| crystal | symmetry | system | method | result | expt. |
|---|---|---|---|---|---|
| As1 P1 Sr1 Zn2 | P3m1, trigonal | - | r²SCAN | theoretical lowest direct bandgap 0.93 eV | - |
| Se4Br2 | C2 | - | HSE | theoretical lowest direct bandgap 1.61 eV | - |
| cuprous ferrite (CuFeO2) | I41cd, tetragonal | - | r2SCAN+U | theoretical lowest direct bandgap 1.35 eV | - |
| F5 La1 Rb2 | Pnma, orthorhombic | - | PBE0 | theoretical lowest direct bandgap 9.32 eV; ρ_calc 4.25 g/cc; decomposition energy (negative if stable) -6 meV atom⁻¹ | - |
| NaScGeS4 | Pnma | - | HSE | theoretical lowest direct bandgap 2.60 eV | - |
| K1 O17 Si6 V3 | C2/m, monoclinic | - | r2SCAN+U+rVV10 | theoretical lowest direct bandgap 1.27 eV | - |
| B2 C1 O1 | Amm2, orthorhombic | - | HSE | theoretical lowest direct bandgap 5.22 eV | - |
| CaMnSiO5 | C2/c | - | HSE | theoretical lowest direct bandgap 3.42 eV | - |
| ScNbO3 | Cmc21 | - | r²SCAN | theoretical lowest direct bandgap 1.83 eV | - |
| ordered Sc0.5In0.5N | Fd-3m, cubic | - | r²SCAN | theoretical lowest direct bandgap 2.39 eV | - |
| Tl2CdSe2 | Ibam | - | HSE06+D3 | theoretical lowest direct bandgap 1.39 eV; theoretical fundamental gap including spin–orbit effects 1.21 eV; ρ_calc 7.66 g/cc; decomposition energy (negative if stable) 69 meV atom⁻¹ | - |
| O5 V2 Zr1 | P21/c, monoclinic | - | r2SCAN+U | theoretical lowest direct bandgap 1.08 eV | - |
| Al3 Cs3 Si20 | Pm-3n, cubic | NM calculation | LAK | theoretical lowest direct bandgap 1.37 eV | - |
| Al5 B3 C6 | Cm, monoclinic | - | HSE | theoretical lowest direct bandgap 2.57 eV | - |
| O8 Pa2 Sc1 Y1 | P4/mmm, tetragonal | - | r²SCAN | theoretical lowest direct bandgap 3.11 eV | - |
| Hf1 S6 Se6 Th2 Zr3 | Pm, monoclinic | - | HSE | theoretical lowest direct bandgap 1.02 eV; theoretical fundamental gap including spin–orbit effects 0.95 eV | - |
| kesterite Cu2ZnGeS4 | I-4 | - | HSE | theoretical lowest direct bandgap 1.91 eV | band gap = 2.07 eV (300 K, optical transmission) |
| Ba3 Cr1 K1 O12 Ru2 Ti1 | Cmme, orthorhombic | - | HSE | theoretical lowest direct bandgap 0.90 eV | - |
| Ca1 O6 Ta2 Zr1 | Pmmm, orthorhombic | - | r2SCANh | theoretical lowest direct bandgap 0.76 eV; ρ_calc 7.91 g/cc; decomposition energy (negative if stable) -2 meV atom⁻¹ | - |
| Ge2 S5 Tl2 | C2/c, monoclinic | - | HSE | theoretical lowest direct bandgap 3.00 eV | - |
| Al12 O33 W5 | R-3c, rhombohedral | - | HSE | theoretical lowest direct bandgap 4.27 eV; theoretical fundamental gap including spin–orbit effects 3.78 eV | - |
| In2SnO5 | P-1 | no spin | r2SCAN+rVV10 | theoretical lowest direct bandgap 1.01 eV | - |
| ordered In0.25Ga0.75N | Pmc21, orthorhombic | - | r2SCANh | theoretical lowest direct bandgap 2.18 eV; ρ_calc 6.46 g/cc; decomposition energy (negative if stable) 29 meV atom⁻¹ | In0.25Ga0.75N (alloy, wurtzite, P63mc): band gap = 2.71 eV (film, spectroscopic ellipsometry) |
| tetragonal sodium thioantimonate | - | - | r2SCANh | theoretical lowest direct bandgap 3.15 eV; ρ_calc 2.84 g/cc; decomposition energy (negative if stable) -20 meV atom⁻¹ | - |